Simulation summary

rhombohedral Al5PAs3Sb (R3m) by r2SCAN → V/N 24 Å3/atom
hexagonal Sc2SbBi (P63/mmc), under 2 GPa by r²SCAN+SOC → V/N 26 Å3/atom
Be2Hg2STe3 (Pmm2), -1% biaxial strain in the (001) plane by optB86b-vdW → V/N 26 Å3/atom
monoclinic In2GaAlP4 (Cm), ε_biax = -3.6% in the (100) plane by r2SCAN → V/N 22 Å3/atom
YNiRh (P-6m2) by HISS → V/N 18 Å3/atom
tetragonal Ag2Ni2AsP (P4mm) by r2SCAN → V/N 15 Å3/atom
tetragonal sodium metaaluminate (I-42d) by M06-SX → V/N 12 Å3/atom
trigonal WPt3S8 (P-3m1) by r²SCAN+rVV10 → V/N 19 Å3/atom
monoclinic VCrNi10 (C2/m) by N12 → V/N 11 Å3/atom
tetragonal LiTi2Ir3 (P4/mmm) by vdW-DF3-opt2 → V/N 14 Å3/atom
SbSeS (Cm) by HSE06+D3(BJ) → V/N 25 Å3/atom
monoclinic Ta4Ge3P (C2) by r2SCAN → V/N 17 Å3/atom
rhombohedral In3Ga4P6As (R3m) by PET-OMat-S (machine-learned potential) → V/N 24 Å3/atom
tetragonal HfTa2CN2 (I4mm) by MACE-MPA-0 (machine-learned potential) → V/N 11 Å3/atom
orthorhombic SrCaHgP2 (Cmc21) by PBEsol → V/N 24 Å3/atom
monoclinic CdZn3TeSe3 (Pm) by Stillinger-Weber (force field) → V/N 25 Å3/atom
cubic LuCu4Au (F-43m) by r²SCAN+rVV10 → V/N 14 Å3/atom
Nb3MoRu2 (Cmmm) by r2SCAN → V/N 16 Å3/atom
tetragonal Ti5Rh (P4/mmm) by PET-OMAD-S (machine-learned potential) → V/N 16 Å3/atom
rhombohedral TlGaF6 (R-3) by PBEsol → V/N 14 Å3/atom
trigonal Cd3ZnS3Se (P3m1) by LDA → V/N 23 Å3/atom
tetragonal LaMn2AlGaC (P4mm) by MACE-MPA-0 (machine-learned potential) → V/N 15 Å3/atom
chalcopyrite copper indium selenide by SG4 → V/N 24 Å3/atom; vs expt.: volume = 24.29 Å³/atom (diffraction)
trigonal Th2NAsO (P3m1), ε_biax = +1% in the (0001) plane by PET-MAD-S 1.6 (machine-learned potential) → V/N 20 Å3/atom
monoclinic TlFeS2 (C2/m) by LDA (remark: not the ground state; doubtful) → V/N 20 Å3/atom; vs expt.: volume = 23.69 Å³/atom (diffraction)
TiV2C2N (C2) by GFN1-xTB (tight binding) → V/N 9 Å3/atom
orthorhombic Ta2PdSi2 (Immm) by HSE06 → V/N 15 Å3/atom
Ca3SiO (Imma) by HSE06 → V/N 21 Å3/atom; vs expt.: Ca3SiO (Pnma): volume = 20.98 Å³/atom (diffraction)
chalcopyrite ZnGeSb2 (I-42d) by HSE06 → V/N 29 Å3/atom
rhombohedral Rh2PtCuAl4 (R-3m) by OFR2 → V/N 13 Å3/atom
rhombohedral KNa2Au3Sb2 (R-3m) by N12-SX → V/N 27 Å3/atom
LaPd2Al3 (P6/mmm) by PET-OMAD-S (machine-learned potential) → V/N 18 Å3/atom; vs expt.: volume = 18.51 Å³/atom (diffraction)